ZrTiGe2 (Amm2) by DFT-PBE → DOS near E_F (about ±0.2 eV) 0.459 states/eV per atom, Fermi velocity averaged over the Fermi surface 3.658 10⁵ m/s
NiPdFeMn (110) (P4mm, #99), 5.7 Å thick film by optB88-vdW → DOS near E_F (about ±0.2 eV) 0.792 states/eV per atom, spin polarisation near the Fermi level -54.65 %, largest local spin magnetic moment μ_spin 4.144 Bohr magnetons
Bi2Te3 (R-3m, #166), sheet, 3 layers thick by PBE+rVV10L → ionization potential (IP) 5.04 eV [experiment: Bi2Te3 (R-3m): ionisation energy = 5.3 eV (photoemission threshold)]
TaLaO4 (Cmc21, #36), P-for-O substitution (site 3 of 4), substituted fraction x = 1/16 by DFT-PBE → net spin magnetic moment per cell 1 Bohr magnetons, largest local spin magnetic moment μ_spin 0.382 Bohr magnetons
Ga6As2SbP3 (Cm, #8) by MACE-MPA-0+D3(BJ) (machine-learned potential) → incompressibility 76 GPa
ordered Zr0.25Ti0.75N (Pm-3m, #221), neutral antisite Zr on the Ti sublattice, 32-atom cell, chemical potentials of the pure elements by AM05 (remark: doubtful: it includes the strain energy of another functional's geometry) → ΔE_f 0.03 eV
Pt4NiSi5 (P3m1) by optB88-vdW → heat of formation -0.42 eV/atom
ordered Sn0.5Ge0.5BiSbTe4, sheet by DFT-HSE06 (remark: doubtful: it includes the strain energy of another functional's geometry) → mixing energy relative to isostructural SnBiSbTe4 and GeBiSbTe4 sheets 2.616 meV per atom
ZnMg5O6 (10-10) (P31m, #157), 14.9 Å thick film by MACE-MPA-0+D3(BJ) (machine-learned potential) → surface energy 1.70 J/m^2
Mo2C (Pbcn) by PET-OMat-S (machine-learned potential) → heat of formation -0.18 eV/atom [experiment: formation enthalpy = -52.3 kJ/mol (orthorhombic, 298 K)]
Ga6InAs2Sb5 (R3m, #160), neutral As interstitial, 42 atoms/cell by DFT-r2SCAN → DOS near E_F (about ±0.4 eV) 0.101 states/eV per atom
TaSTe (001) (I-4m2, #119), 15.7 Å thick film by PET-OMAD-S (machine-learned potential) (remark: doubtful) → surface energy 0.46 J/m^2
chalcopyrite GaCuS2 (110), 5.6 Å thick film by DFT-PBEsol → ionization potential (IP) 5.52 eV
Pd2SrGe2 (100) (I4/mmm, #139), 8.7 Å thick film by WC (remark: doubtful: it includes the strain energy of another functional's geometry) → surface energy 1.11 J/m^2
ordered W0.5Mo0.5N (Pnnm, #58) by PET-OMAD-S (machine-learned potential) → lowest zone-center optical phonon frequency (negative if imaginary) -150.9 cm^-1
ordered GaSe0.5S0.5, neutral antisite S on the Se sublattice in a sheet, 36 atoms/cell by DFT-PBE (remark: doubtful) → E_vac − E_CBM 3.93 eV
L12 TiCo3 (Pm-3m) by DFT-PBEsol → total magnetic moment per atom 0.59 μB/atom
ordered In0.5Ga0.5As0.5P0.5 (010) (Pmc21, #26), 14.3 Å thick film by AM05 → E_vac − E_CBM 3.91 eV
Y2O3 (R-3c, #167), neutral missing O atom, 30-atom cell, O-rich growth conditions by DFT-PBE → ΔE_f 6.64 eV
SnGeSeTe (Pm), sheet, 2 layers by rev-vdW-DF2 → mean NN distance 2.738 angstrom, thickness t measured between outermost atomic centres 20.30 angstrom, average layer spacing d_avg 11.54 angstrom
Al, (11-20) film, thickness ~10 Å, W replacing the outermost Al atoms by RPBE → DOS near E_F (about ±0.2 eV) 0.603 states/eV per atom
IrAl (R-3m, #166) by PBE+SOC → DOS near E_F (about ±0.2 eV) 0.528 states/eV per atom, Fermi velocity averaged over the Fermi surface 6.652 10⁵ m/s
tetragonal MnCuAs, neutral missing Mn atom, 24 atoms/cell by DFT-PBE → average nearest-neighbor outward relaxation at the defect site -0.025 angstrom, largest displacement of a host atom 0.204 angstrom
GaAgO2 (P3m1, #156) by SevenNet-0 (machine-learned potential) → volume 14.2 Å3/atom [experiment: GaAgO2 (Pna21): volume = 13.59 Å³/atom (293 K, diffraction)]